Calculated properties

When PVO4 (Cmcm) is measured, the ordered moment is 0.8 μB (for V, at 2 K, by neutron diffraction, on a powder). PBEsol gives PVO4 [Cmcm] a density of states within about 0.4 eV of the Fermi level of 0.341 states/eV per atom, a spin polarisation near the Fermi level of 99.19 % and a largest spin moment on one atom of 1.779 μB.